Calculated properties

formula, space group, system, functional, remark, result, experiment
Cd8S7O, P3m1, -, PET-MAD-S 1.6 (machine-learned potential), -, Debye temperature from elastic constants 202.5 K, -
tetragonal Bi2O2Se, I4/mmm, -1% axial strain in the [100] direction, PBEsol, -, lowest optical-branch frequency at the BZ center (negative for an imaginary mode) 53.76 cm⁻¹; average κ_L at 300 K 2.751 W m-1 K-1; lattice thermal conductivity perpendicular to the c axis at 300 K 3.320 W m-1 K-1; c-axis lattice thermal conductivity at 300 K 1.613 W m-1 K-1; Tr(κ_L)/3 at 300 K with zero isotopic mass variance 2.772 W m-1 K-1, "unstrained Bi2O2Se (I4/mmm): thermal conductivity = 1 W/(m K) (polycrystal, 295 K, measured total); unstrained Bi2O2Se (I4/mmm): thermal conductivity = 1.74 W/(m K) (single crystal, in the basal plane, 300 K, frequency-domain thermoreflectance), thermal conductivity = 0.92 W/(m K) (single crystal, along c, 300 K, frequency-domain thermoreflectance)"
cubic MgLa3O, Pm-3m, -, SCAN+rVV10, doubtful, electronic density of states near the Fermi level (within about 0.2 eV) 0.640 states/eV per atom, -
MgIrCuGa, F-43m, -, rVV10+SOC, -, electronic density of states near the Fermi level (within about 0.2 eV) 0.396 states/eV per atom; mean Fermi velocity ⟨v_F⟩ 7.159 10⁵ m/s; arithmetic mean of the Voigt and Reuss shear moduli 23.72 GPa; Young's modulus (Voigt–Reuss–Hill average) 67.02 GPa; second-order elastic constant C11 130.5 GPa; second-order elastic constant C12 127.4 GPa, -
AgSn2, I4/mcm, -, r²SCAN-L, -, calculated VBM–CBM gap 0.00 eV, -
orthorhombic CSi7, Pmm2, -, PET-OMAD-S (machine-learned potential), without LO-TO splitting, ω_max(Γ) 692 cm⁻¹, -
InGaZnO4, R3m, -, HSE06, -, calculated smallest valence-to-conduction band gap at the same k-point 2.959 eV, InGaZnO4 (R-3m): band gap = 3.5 eV (single crystal)
cubic TaCoSn, F-43m, lattice fixed to that of VCoSn, LDA, -, highest spin magnetic moment among all atomic sites 0.000 Bohr magnetons, -
HfS2, R-3m, at 1.5 GPa, optB88-vdW, -, atomic volume 21.9 Å³ per atom, -
rhombohedral InAl4N2P3, R3m, -, r²SCAN+rVV10, -, formation enthalpy -0.63 eV/atom, -
rhombohedral GaSb, R-3m, +1% axial strain in the [0001] direction, PET-MAD-S 1.6 (machine-learned potential), -, "strain energy per atom 0.755 meV atom⁻¹; uniaxial stress (+ tensile, − compressive) 0.848 GPa", -
orthorhombic CdMg2S2Se, Cmc2_1, -, HSE06, -, calculated VBM–CBM gap 3.42 eV, -
orthorhombic Sn3PbS3Se, Pmmm, -, r2SCAN, -, maximum phonon frequency at Γ (simulation cell) 222.4 cm⁻¹, -
HfV2O4, I41/amd, -, PBEsol, without LO-TO splitting, ω_max(Γ) 671 cm⁻¹, -
monoclinic ordered FeAl1.5Ga0.5, C2, -0.5% (001) biaxial strain, r2SCAN, -, lowest optical-branch frequency at the BZ center (negative for an imaginary mode) 116.9 cm⁻¹, -
rhombohedral IrPt, R-3m, -, r2SCAN, -, lowest optical-branch frequency at the BZ center (negative for an imaginary mode) 60.19 cm⁻¹, -
InVO4-III, -, shear strain of +2.25% between the [010] and [001] directions, r2SCAN, -, calculated VBM–CBM gap 3.60 eV, -
orthorhombic Li5AuCu4, Cmmm, -, PET-OMat-S (machine-learned potential), without LO-TO splitting, ω_max(Γ) 444 cm⁻¹, -
monoclinic Zn2VO4, C2/m, -, PBEsol+U, -, highest spin magnetic moment among all atomic sites 1.046 Bohr magnetons, -
cubic ZrPtNi4, F-43m, pressure: 7.5 GPa, HSE06, -, lowest optical-branch frequency at the BZ center (negative for an imaginary mode) 136.3 cm⁻¹, -
rhombohedral MgHg4S4Se, R3m, +1.6% (0001) biaxial strain, BEEF-vdW, without LO-TO splitting, ω_max(Γ) 335 cm⁻¹, -
rhombohedral Cu3S2, R32, -, PBEsol, -, direction-averaged Drude plasma frequency 2.750 eV; basal-plane Drude plasma energy ħω_p 2.830 eV; intraband plasma frequency ω_p (E ∥ c) 2.583 eV; direction-averaged ρλ 11.26 10⁻¹⁶ Ω m²; ρ_0λ within the basal plane 11.02 10⁻¹⁶ Ω m²; (ρλ)_c 11.76 10⁻¹⁶ Ω m², -
tetragonal InGa3P2Sb2, P-4m2, -1% (001) biaxial strain, HSE06, -, atomic volume 25.5 Å³ per atom, -
tetrataenite (NiFe), -, +1.5% axial strain in the [100] direction, r2SCAN, -, electronic density of states near the Fermi level (within about 0.2 eV) 0.650 states/eV per atom; spin polarization near E_F -55.98 %; highest spin magnetic moment among all atomic sites 2.977 Bohr magnetons, "unstrained Fe0.5Ni0.5 (alloy, Fm-3m): ordered moment = 2.54 μB (single crystal, for Fe, 300 K, disordered, neutron scattering)"
orthorhombic Ti2NbMoSi4, Pmm2, -, PBEsol, without LO-TO splitting, ω_max(Γ) 426 cm⁻¹, -
monoclinic AgZn2Al3, P2/m, -, revTPSS, -, electronic density of states near the Fermi level (within about 0.4 eV) 0.313 states/eV per atom, -
trigonal AgRhS2, P3m1, -, SevenNet-l3i5 (machine-learned potential), without LO-TO splitting, ω_max(Γ) 332 cm⁻¹, -
trigonal AlB2P3, P3m1, pressure: 12 GPa, PBEsol, -, atomic volume 12.9 Å³ per atom, -
tetragonal FeCo4Zn3, P4/mmm, -, HSE12s, doubtful, atomic volume 13.5 Å³ per atom, -
monoclinic In2Ga3P4Sb, Cm, -, PET-OMAD-S (machine-learned potential), -, "speed of sound (longitudinal, polycrystalline) 4.824 km/s; transverse sound velocity v_t of the polycrystalline aggregate 2.691 km/s; Debye temperature from elastic constants 310.6 K", -
tetragonal MnOsAl, P4/nmm, +2% axial strain in the [100] direction, N12-SX, -, calculated VBM–CBM gap 0.00 eV, -
hexagonal TiS, P6_3/mmc, -, HSEsol, without LO-TO splitting, ω_max(Γ) 369 cm⁻¹, -